marcasite-type RuP2 (Pnnm) by HSE06+D3 -> calculated bandgap 1.0 eV [measured: optical gap = 1.0 eV (298 K, approximate, sintered sample, diffuse reflectance)]
Tl3CuNb2Se12 (P21/c), on the r2SCAN+rVV10 structure by r2SCAN0 -> calculated bandgap 2.5 eV
KFeO2 (Pbca) by revPBE+D3 -> calculated bandgap 1.8 eV
kesterite Cu2GeS4Zn, based on the r2SCAN crystal structure by mTASK -> calculated bandgap 1.5 eV [measured: band gap = 2.25 eV (single crystal, spectroscopic ellipsometry at room temperature)]
Pb4(BO3)2(SO4) (P21/c), on the r2SCAN structure by r2SCAN0 -> calculated bandgap 5.2 eV [measured: band gap = 4.03 eV (monoclinic)]
antifluorite K2Se (Fm-3m, #225), structure from r2SCAN with the rVV10 vdW correction by G₀W₀@r2SCAN -> calculated bandgap 4.1 eV
zinc indium sulfide (Zn3In2S6) (P3m1, #156), structure from r2SCAN with the rVV10 vdW correction by PBEsol with ACBN0's U's -> calculated bandgap 0.5 eV [measured: band gap = 2.74 eV (powder, diffuse reflectance)]
3C-CSi, based on the r2SCAN crystal structure by G₀W₀@r2SCAN -> calculated bandgap 2.6 eV [measured: band gap = 2.2 eV (3C, 298 K)]
2H-MoSe2 by HSE06+D3 -> calculated bandgap 1.1 eV [measured: band gap = 1.1 eV (layer-type)]
Ag2KPS4 (I-42m, #121) by MS2 -> calculated bandgap 1.6 eV [measured: band gap = 2.92 eV (powder, optical absorption edge)]
yellow ClIn by HSE06+D3 -> calculated bandgap 2.6 eV
langasite-type Ca3Ga3O14Si2Ta by HSEsol -> calculated bandgap 5.9 eV
Ba6SbB3S12 (P21/c), on the r2SCAN+rVV10 structure by HSE06 -> calculated bandgap 3.4 eV
cesium silver fluoride (Cs2AgF4) (Cmce, #64), based on the r2SCAN crystal structure by HISS -> calculated bandgap 3.6 eV [measured: Cs2AgF4 (phase not stated): optical gap = 2.2 eV (optical absorption)]
GeP4Rb4Se12 (Pca2_1, #29), structure from r2SCAN with the rVV10 vdW correction by G₀W₀@r2SCAN -> calculated bandgap 2.8 eV [measured: GeP4Rb4Se12 (orthorhombic): band gap = 2.0 eV]
Sn2Ta2O7 (Fd-3m), on the r2SCAN structure by DD-r2SCANH with spin-orbit coupling -> calculated bandgap 2.4 eV